Computed values

Q: What does AM05 give for HfSi$_4$C$_5$ (I$\bar{4}$m2)?
A: The theoretical band gap is 0.5 eV.

Task: estimate the HSE06@PBE result for Mg$_6$SeTe$_5$ (Cmmm) ((001)-plane biaxial strain: +1.6%).
Answer: theoretical band gap 1.1 eV

Q: What does PET-OMat-S (machine-learned potential) give for IrCu$_3$ (I4/mmm)?
A: The cell volume per atom is 13 A^3/atom.

Q: What does r²SCAN give for WO$_3$ (P4/nmm) ((001)-plane biaxial strain: -2%) (remark: doubtful)?
A: The hole effective mass (harmonic mean over directions) is 1.547 m_e.

Task: estimate the GGA-PBEsol result for W2MoO9 (Cmmm) (-1.5% biaxial strain in the (001) plane).
Answer: cell volume per atom 15 A^3/atom

Q: What does GGA-PBE give for LiBeP (P4/nmm) ((001)-plane biaxial strain: +0.5%) (remark: without LO-TO splitting)?
A: The top zone-centre optical mode is 615 cm^-1.

Task: estimate the LDA result for Heusler TaRu$_2$Al.
Answer: cell volume per atom 14 A^3/atom

Task: estimate the PET-OMat-S (machine-learned potential) result for AcN (P6$_3$mc).
Answer: lowest Γ-point phonon frequency excluding acoustic modes (imaginary reported as negative) 61.05 cm^-1

Task: estimate the PET-OMat-S (machine-learned potential) result for Sn$_3$Si$_5$Ge$_8$ (Cm) (ordered Cm structure with 54% unlike-atom pairs).
Answer: energy relative to the Cm ordering with 50% unlike pairs -3.513 meV per atom

Task: estimate the GGA-PBEsol result for CdCO (I2$_1$2$_1$2$_1$) ((001)-plane biaxial strain: +2%).
Answer: ΔE vs. the undeformed cell 0.785 meV per atom and average in-plane stress (tensile positive) 0.490 GPa

Task: estimate the r²SCAN result for HfZrO4 (P-4m2) (-3% biaxial strain in the (100) plane).
Answer: ΔE vs. the undeformed cell 20.72 meV per atom and average in-plane stress (tensile positive) -10.47 GPa

Task: estimate the GW (G0W0 from PBE) result for AuI (P4$_2$/ncm).
Answer: theoretical band gap 2.1 eV

Task: estimate the PBE+D3(BJ) result for VSSe (P3m1).
Answer: cell volume per atom 17 A^3/atom

Q: What does GFN1-xTB (tight binding) give for fluorite-type CoSi$_2$ (Fm$\bar{3}$m) ((110)-plane biaxial strain: -2.25%) (remark: without LO-TO splitting)?
A: The top zone-centre optical mode is 371 cm^-1.

Task: estimate the rev-vdW-DF2 result for WMo$_3$Se$_8$ (Pm).
Answer: DOS near E$_F$ (about ±0.4 eV) 0.286 states/eV per atom

Task: estimate the GGA-PBE result for rock-salt AgF (remark: doubtful).
Answer: DOS near E$_F$ (about ±0.2 eV) 0.203 states/eV per atom

Task: estimate the GGA-PBE result for K2As2SnS6 (P-3).
Answer: ρ 3.033 g cm⁻³, average distance from each atom to its closest neighbor 2.490 angstrom, a 6.783 angstrom, length of lattice vector c 7.406 angstrom and average K-site bond length (7 nearest neighbors) 3.359 angstrom
Measurements on K2As2SnS6 (P-3) find a = 6.717, c = 7.204 Å (293 K, diffraction). Measurements on K2As2SnS6 (phase not stated) find a density of 3.18 g/cm³ (calculated from X-ray cell).

Q: What does PET-OMat-S (machine-learned potential) give for HfTiO$_4$ (Pc) ((010)-plane biaxial strain: -0.5%)?
A: The cell volume per atom is 11 A^3/atom.

Task: estimate the GGA-PBEsol result for Ti$_2$NBr (P$\bar{6}$m2) ((0001)-plane biaxial strain: +2%).
Answer: lowest Γ-point phonon frequency excluding acoustic modes (imaginary reported as negative) 160.1 cm^-1

Q: What does MACE-MPA-0 (machine-learned potential) give for a sheet of As4Se3S3?
A: The formation energy per atom is -0.1 eV atom⁻¹.

Task: estimate the GGA-PBE result for ScInO$_3$ (R32) ((0001)-plane biaxial strain: -3%).
Answer: theoretical band gap 3.1 eV

Task: estimate the LDA result for MnNbO4 (Cmmm) (remark: not the ground state).
Answer: maximum spin magnetic moment on a single atom 2.426 Bohr magnetons

Q: What does PET-OMAD-S (machine-learned potential) give for skutterudite LaRu$_4$P$_{12}$?
A: The cell volume per atom is 15 A^3/atom.

Task: estimate the PET-MAD-S 1.6+D3(BJ) (machine-learned potential) result for WS$_2$ (P6$_3$/mmc) ((0001)-plane biaxial strain: +1.2%) (remark: without LO-TO splitting).
Answer: top zone-centre optical mode 428 cm^-1
Experiment gives WS2 (P63/mmc) a highest zone-centre phonon of 438 cm⁻¹ (at 300 K, by infrared reflectance, on a pressed pellet).